Calculated properties

At the r²SCAN level, AgCu3InMg (R3m, No. 160) shows a calculated band gap of 0.00 eV.

At the HSE level, rhombohedral perovskite KNbO3 (ε_[1-100] = +0.75%, uniaxial) (remark: doubtful: the cells may differ in a second way, such as a distortion that only some of them made, so their differences needn't come from the stated change) shows a calculated band gap of 3.62 eV.

According to HSE, CGeSi2 (P-4m2, No. 115) (ε_[100] = -0.5%, uniaxial) has a calculated band gap of 0.33 eV.

According to HSE, Ti3MoCuNi (I4/mmm) (+1% biaxial strain in the (110) plane) has a calculated band gap of 0.00 eV.

According to rev-vdW-DF2, BaInGa3 (I-4m2) (+3% biaxial strain in the (001) plane) has a calculated band gap of 0.00 eV.

At the r2SCANh level, ordered Cs0.5Rb0.5AuO2 (Amm2, No. 38) shows a calculated band gap of 2.80 eV.

At the DD-RSH-CAM level, Ir4As4Te3Se (R3) shows a calculated band gap of 1.33 eV.

At the DFT-LDA level, PtRh (Pmmn, No. 59) shows a calculated band gap of 0.00 eV.

At the DFT-LDA level, CGe3Sn6 (R3m, No. 160) (external pressure of 1.5 GPa) shows a calculated band gap of 0.00 eV.

According to AM05, BaCa3S4 (Cmmm) (+3% shear strain between [001] and [100]) has a calculated band gap of 2.12 eV.

At the HSEsol level, half-Heusler AuScSn (F-43m, No. 216) (external pressure of 2 GPa) shows a calculated band gap of 0.31 eV.

At the HSE level, Au2GaLaZn (I-4m2, No. 119) shows a calculated band gap of 0.00 eV.

According to HSEsol, AlNb2Ru3 (P4/mmm, No. 123) has a calculated band gap of 0.00 eV.

At the DFT-LDA level, NbMo2W (P4/mmm) shows a calculated band gap of 0.00 eV.

According to HSE, Ca2P (I41/amd, No. 141) has a calculated band gap of 0.00 eV.

According to PBEsol+D3(BJ), Ag2SSe2Sn (Cmc21, No. 36) has a calculated band gap of 0.00 eV.

According to GGA-PBEsol, HfZr2Ti6CN2 (Cm) has a calculated band gap of 0.00 eV.

At the r²SCAN level, ordered Sn0.5Ge0.5O2 (Pmmm, No. 47) (ε_[100] = +3%, uniaxial) shows a calculated band gap of 1.34 eV.

At the GGA-PBEsol level, Ga4P4SZn (R3m, No. 160) (biaxially strained by +1.5% in the (11-20) plane) shows a calculated band gap of 1.30 eV.

At the PBE0 level, ordered In0.4Al0.6P0.8As0.2 (R3m, No. 160) shows a calculated band gap of 2.07 eV.

In the lab, Ga2Te5 (I4/m) shows a smallest direct gap of 1.36 eV (film, optical absorption corrected for scattering). According to r2SCAN+D3(BJ), Ga2Te5 (I4/m, No. 87) has a calculated band gap of 1.29 eV.

At the r2SCAN+rVV10 level, TiAl3-type Pd3V ([100]–[001] shear strain: +1.5%) shows a calculated band gap of 0.00 eV.

At the HSE level, LiN2Ta (I-42d, No. 122) (using the LiVN2 cell parameters) shows a calculated band gap of 3.05 eV.

In experiments on Te (trigonal) at ambient pressure, the band gap is 0.33 eV (thermal gap). According to HSE, Te (R-3, No. 148) (external pressure of 0.5 GPa) has a calculated band gap of 1.27 eV.

At the DD-r2SCANH level, As2Mg2O8Sr (R-3, No. 148) shows a calculated band gap of 7.47 eV.

At the SCAN level, Al3AsInN3 (R3m, No. 160) (biaxially strained by +1.5% in the (0001) plane) shows a calculated band gap of 0.00 eV.

According to GGA-PBEsol, Pt2Ta (Cmcm, No. 63) ([001]–[100] shear strain: +1.5%) has a calculated band gap of 0.00 eV.

At the mTASK level, AgAl2CuS4 (I-42m, No. 121) (using the AgCuAl2Se4 cell parameters) shows a calculated band gap of 2.35 eV.

According to r2SCAN+D4+SOC, ordered Ga0.25Al0.75As0.25Sb0.75 (R3m, No. 160) (+3% strain along the [1-100] axis, no transverse cell relaxation) has a calculated band gap of 0.24 eV.

As measured, In0.25Ga0.75As (alloy, F-43m) has a band gap of 1.18 eV (film, strained on GaAs, optical measurement). According to v2-sregTM, famatinite In0.25Ga0.75As (external pressure of 1.5 GPa) has a calculated band gap of 0.68 eV.

At the HSE level, AlInScSn (Pmmm, No. 47) shows a calculated band gap of 0.00 eV.

According to RS-DDH, Br4K2Te (I4/mmm, No. 139) (using the K2TeI4 cell parameters) has a calculated band gap of 4.22 eV.